DFT results

TaAlSi [P3$_1$12]
functional: PET-OMat-S (machine-learned potential)
cell volume per atom: 15.6 Å^3/atom

B$_4$P$_3$As [Amm2]
functional: SevenNet-l3i5 (machine-learned potential)
formation energy from the elements: -0.31 eV atom⁻¹

HgPbZn$_2$S$_3$Se [Cm]
functional: DFT-HSE06
calculated direct band gap: 2.084 eV
harmonic mean of the directional hole effective masses: 0.505 m_e

Ba2ReNiO6 [Fm-3m]
functional: CHGNet 0.3.0 (machine-learned potential)
bulk elastic modulus: 111 GPa

PtCo$_2$PdNi$_4$ [Pmmm], -0.5% uniaxial deformation along [100]
functional: MS-PBEl
remark: doubtful: the cells may be in different spin or electronic states, so their differences needn't come from the stated change
net magnetization: 0.96 μB/atom

Co$_9$AgCu$_2$ [P$\bar{1}$], P$\bar{1}$ atomic arrangement with 67% mixed pairs
functional: EAM (force field)
isotropic aggregate V$_S$: 2.360 km/s
Debye temperature from elastic constants: 346.7 K

CS$_2$ [P4$_2$/mnm], at 4 gigapascals
functional: optB88-vdW
calculated direct band gap: 2.179 eV

Pd$_3$CuIn$_2$ [P3m1]
functional: SevenNet-0 (machine-learned potential)
bulk elastic modulus: 94 GPa

LiAg$_3$ [Pm$\bar{3}$m]
functional: MS-PBEl
⟨v$_F$⟩: 9.960 10⁵ m/s

Mg3SeTe2 [I-4m2]
functional: DFT-PBEsol
bulk elastic modulus: 40 GPa

CmO$_2$ [Fm$\bar{3}$m]
functional: DFT-PBEsol
lattice parameter a: 5.352 Å
ρ$_{calc}$: 12.09 g/cm³
mean NN distance: 2.318 Å
minimum first-shell distance around Cm: 2.318 Å
distance from curium to its farthest first-shell neighbor: 2.318 Å

V$_2$Mn$_3$Al [Cmmm]
functional: PET-OMat-S (machine-learned potential)
Hill shear modulus: 96.88 GPa
E$_{Hill}$: 235.7 GPa
ν (Hill average): 0.216
longitudinal sound speed in the polycrystalline material: 6.354 km/s
isotropic aggregate V$_S$: 3.822 km/s
Debye temperature from elastic constants: 545.8 K

Fe$_5$B$_2$Pb [I4/mcm]
functional: DFT-PBEsol
cell volume per atom: 11.6 Å^3/atom

N [P42/mnm], at 2 GPa
functional: DFT (LDA)
calculated band gap E$_g$: 5.95 eV
observed: N2 (Pa-3): optical gap = 8.5 eV (film, 6 K, VUV absorption)

1T-SnSe$_2$ [P$\bar{3}$m1], (10$\bar{1}$0) plane strained biaxially by -0.75%
functional: rev-vdW-DF2
cell volume per atom: 26.0 Å^3/atom
observed: unstrained SnSe2 (P-3m1): volume = 25.64 Å³/atom (diffraction)

ErSb2O4Cl [P4/mmm]
functional: r²SCAN+SOC
highest spin magnetic moment among all atomic sites: 2.832 Bohr magnetons
highest atom-resolved orbital moment m$_L$ in absolute value: 2.785 Bohr magnetons

Nb$_7$Ru [I4/mmm]
functional: DFT-r2SCAN
formation energy from the elements: -0.15 eV atom⁻¹

AuGaSe$_2$ [P4$_2$/m]
functional: DFT-r2SCAN
cell volume per atom: 30.8 Å^3/atom

gamma-GeTe [Pnma], at 1 GPa
functional: rev-vdW-DF2
strong-absorption edge at α = 10 × 10⁴ cm⁻¹: 0.579 eV
reflectivity R(λ = 589 nm): 81.07 %
Im(ñ) at 589 nm: 6.621
n at 193 nm: 1.797
Im(ñ) at 193 nm: 2.101
observed: GeTe (R3m) at ambient pressure: refractive index = 6

Pb3Ti2SnO9 [Cm]
functional: revTPSS
remark: doubtful
m$_e$*: 1.36 m_e

VCrO2 [R-3m]
functional: r²SCAN+SOC
remark: not the ground state
net magnetization: 1.26 μB/atom

HfFeCoIn [F$\bar{4}$3m]
functional: DFT-r2SCAN
cell volume per atom: 14.7 Å^3/atom

La3GeN2 [I4/mmm]
functional: mBEEF
DOS within ~0.2 eV of E$_F$: 0.600 states/eV per atom

ordered Sn$_{0.5}$Ge$_{0.1875}$Si$_{0.3125}$ [Pm]
functional: DFT-r2SCAN
cell volume per atom: 27.5 Å^3/atom